Simulation summary

When NaBiSn₂O₆ (sodium bismuth tin oxide) [R3, rhombohedral] is calculated with GGA-PBEsol, the a is 5.668 Å and the lattice parameter c is 14.03 Å. We ran GGA-PBEsol on In₂CS [P3m1, trigonal] (+1% biaxial strain in the (0001) plane, indexed on the ordered cell) and found that its a is 3.828 Å and its lattice parameter c is 6.590 Å. When GaAl₃N₃P [P3m1, trigonal] is calculated with GGA-PBE, the a is 3.300 Å and the lattice parameter c is 10.88 Å. We ran GGA-PBE on a Te dopant on a Sb site (TeSb) in Y₂Pt₂BiSb (yttrium platinum bismuth antimonide) [R3m, rhombohedral] (1 out of 4) and found that its a is 4.741 Å, its lattice parameter c is 23.16 Å, its mean distance between the dopant and its 4 nearest neighbours is 2.937 Å and its per-atom volume change ΔV/V_0 is 0.808 %. In the lab, InAs (P63mc) shows a = 4.274 Å (wurtzite). In the lab, InAs (phase not stated) shows a density of 5.67 g/cm³ (single crystal, 4 K). When wurtzite indium arsenide [P6₃mc, hexagonal] is calculated with r2SCAN meta-GGA, the a is 4.311 Å, the lattice parameter c is 7.083 Å, the calculated density is 5.526 g/cm³, the average nearest-neighbor distance is 2.643 Å and the min. internuclear distance is 2.643 Å. We ran GGA-PBEsol on lanthanum yttrium oxide [P-3m1, trigonal] and found that its a is 3.780 Å and its lattice parameter c is 11.84 Å. We ran GGA-PBE on ZrHf₂Nb₂N₅ (zirconium hafnium niobium nitride) [Imm2, orthorhombic] and found that its a is 3.189 Å, its length of lattice vector b is 4.509 Å, its lattice parameter c is 15.93 Å, its calculated density is 10.21 g/cm³, its average nearest-neighbor distance is 2.233 Å and its mean Nb–neighbor distance (6 nearest neighbors) is 2.250 Å. When wurtzite germanium carbide [P6₃mc, hexagonal] is calculated with GGA-PBE, the a is 3.248 Å, the lattice parameter c is 5.345 Å, the calculated density is 5.755 g/cm³, the average nearest-neighbor distance is 1.991 Å and the minimum pair distance r_min (H atoms omitted) is 1.991 Å. We ran GGA-PBE on CsTlClBr [P4mm, tetragonal] and found that its a is 4.856 Å and its lattice parameter c is 7.310 Å. When an Al dopant on a Zn site (AlZn) (site 3 of 3) in CdZn₃Te₄ (cadmium zinc telluride) [Pm, monoclinic] (16.7% Al-doped) is calculated with r2SCAN meta-GGA, the a is 7.126 Å, the length of lattice vector b is 4.400 Å, the lattice parameter c is 7.828 Å, the mean distance between the dopant and its 4 nearest neighbours is 2.708 Å and the per-atom volume change ΔV/V_0 is 1.684 %. When a Pb dopant on an Al site (PbAl) (site 2 of 3) in InAl₅As₆ (indium aluminum arsenide) [P-3m1, trigonal] (20% Pb-doped) is calculated with r2SCAN meta-GGA, the a is 3.862 Å, the lattice parameter c is 19.07 Å, the mean distance between the dopant and its 8 nearest neighbours is 3.148 Å and the per-atom volume change ΔV/V_0 is 8.421 %. When a Zn dopant on a Pd site (ZnPd) in intermetallic PdCu₃ [R-3m, rhombohedral] (25% Zn-doped, under -1% (111) epitaxial strain) is calculated with GGA-PBEsol, the a is 5.117 Å, the lattice parameter c is 6.344 Å, the mean distance between the dopant and its 12 nearest neighbours is 2.552 Å and the per-atom volume change ΔV/V_0 is -0.607 %. We ran r2SCAN meta-GGA on a Pb dopant on an In site (PbIn) in indium monosulfide [Pnnm, orthorhombic] (25% Pb-doped) and found that its a is 4.102 Å, its length of lattice vector b is 11.75 Å, its lattice parameter c is 4.014 Å, its mean distance between the dopant and its 4 nearest neighbours is 2.851 Å and its per-atom volume change ΔV/V_0 is -2.715 %. We ran GGA-PBE on a Mg dopant on a Ga site (MgGa) (site 2 of 3) in Ga₃Al₄As₇ (gallium aluminum arsenide) [Cm, monoclinic] (1 out of 9) and found that its a is 7.058 Å, its length of lattice vector b is 4.074 Å, its lattice parameter c is 23.38 Å, its mean distance between the dopant and its 4 nearest neighbours is 2.578 Å and its per-atom volume change ΔV/V_0 is 0.652 %. We ran GGA-PBEsol on Ba₂SrSi₆ (barium strontium silicide) [C2/m, monoclinic] and found that its a is 20.80 Å, its length of lattice vector b is 4.017 Å, its lattice parameter c is 5.156 Å, its calculated density is 4.092 g/cm³, its average nearest-neighbor distance is 2.669 Å and its cell angle beta (conventional cell) is 90.21 deg. When Ga₂AsCl [Pmn2₁, orthorhombic] is calculated with GGA-PBEsol, the a is 3.965 Å, the length of lattice vector b is 8.435 Å, the lattice parameter c is 5.018 Å, the calculated density is 4.944 g/cm³, the average nearest-neighbor distance is 2.422 Å and the min. internuclear distance is 2.379 Å. When GeSiO4 [Cmmm] is calculated with GGA-PBEsol, the a is 6.062 Å, the length of lattice vector b is 6.129 Å and the lattice parameter c is 2.785 Å. We ran GGA-PBE on TaNb4N5 [P-6m2] and found that its a is 2.958 Å and its lattice parameter c is 14.43 Å. When Pt₂GeSi [Pmma, orthorhombic] is calculated with GGA-PBEsol, the a is 4.904 Å, the length of lattice vector b is 4.908 Å and the lattice parameter c is 5.001 Å. Experimentally, Bi2O2Se (I4/mmm) has a = 3.88, c = 12.16 Å (tetragonal layered). When bismuth oxyselenide [I4/mmm, tetragonal] is calculated with GGA-PBEsol, the a is 3.877 Å, the lattice parameter c is 12.15 Å, the calculated density is 9.617 g/cm³, the average nearest-neighbor distance is 2.506 Å and the min. internuclear distance is 2.317 Å. Experiment gives SbSBr (Pnma) a = 8.2, b = 3.95, c = 9.7 Å (diffraction, on the paper's own axes). We ran PBE+D3(BJ) on antimony sulfobromide [Pnma, orthorhombic] and found that its a is 8.181 Å, its length of lattice vector b is 3.930 Å and its lattice parameter c is 9.725 Å. We ran GGA-PBE on an Al dopant on a B site (AlB) in a sheet of boron phosphide (1 out of 16) and found that its a is 3.226 Å, its thickness t measured between outermost atomic centres is 1.733 Å, its mean distance between the dopant and its 3 nearest neighbours is 2.234 Å and its relative change in area per atom is 0.535 %. When intermetallic Ag₃In [Cmmm, orthorhombic] (with +0.5% equibiaxial strain applied parallel to (110)) is calculated with GGA-PBEsol, the a is 5.826 Å, the length of lattice vector b is 5.881 Å and the lattice parameter c is 4.159 Å. We ran r2SCAN meta-GGA on a Bi dopant on a Nb site (BiNb) (site 1 of 5) in TaNb₅N₆ (tantalum niobium nitride) [Cm, monoclinic] (1 out of 15) and found that its a is 12.40 Å, its length of lattice vector b is 2.991 Å, its lattice parameter c is 7.659 Å, its mean distance between the dopant and its 6 nearest neighbours is 2.418 Å and its per-atom volume change ΔV/V_0 is 2.568 %.